Crystal  Space group  Theory  Result  experimental value
caesium antimony iodide  P3̄m1  DFT-PBE  theoretical least direct gap 1.59 eV  -
D8₈ Mn₅Si₃  -  DFT-PBEsol  lattice constant a 6.686 Å; lattice constant c 4.569 Å  a = 6.91, c = 4.814 Å (Mn5Si3 type)
calcium metagermanate perovskite  Pnma  DFT (LDA)  lattice constant a 5.249 Å; lattice constant b 7.373 Å; lattice constant c 5.200 Å  a = 5.27, b = 7.447, c = 5.261 Å (single crystal, 295 K, single-crystal X-ray diffraction, on the paper's own axes)
villiaumite (sodium fluoride)  -  rev-vdW-DF2  TO phonon at Γ 246 cm⁻¹  zone-centre TO phonon = 238.9 cm⁻¹
BaMnF4  Cmc21  DFT-PBEsol  spin moment of Mn 4.05 μB  ordered moment = 4.8 μB (for Mn, neutron diffraction)
Eu₃In₂P₄  Pnnm  DFT (LDA)  volume 22.9 Å³/atom  volume = 25.59 Å³/atom (90 K, diffraction)
B2 TmAu  -  r2SCANh  lattice constant a 3.518 Å  a = 3.516 Å (CsCl type, 298 K)
LaTi₂Al₂₀  Fd3̄m  BEEF-vdW  volume 17.3 Å³/atom  volume = 17.52 Å³/atom (298 K, diffraction)